Computed values

Ta2Zr3C5 (C2/m)
functional: r²SCAN
calculated band gap: 0.0 eV

cubic antiperovskite Ca3PN
functional: HSE
calculated band gap: 1.6 eV

Ag2MgSnTe4 (I-42m)
functional: HSE
calculated band gap: 0.8 eV

Sc2ZnO4 spinel
functional: HSE
calculated band gap: 4.9 eV

thortveitite-type Sc2Ge2O7
functional: r2SCAN0
calculated band gap: 7.7 eV

HfGe2O6 (C2/c)
functional: HSE
calculated band gap: 6.0 eV

In2Hg3Se6 (R3)
functional: r2SCAN+rVV10
calculated band gap: 0.5 eV

SnGeS3 (P21/c)
functional: DD-RSH-CAM with spin-orbit coupling
calculated band gap: 2.5 eV
expt.: band gap 2.23 eV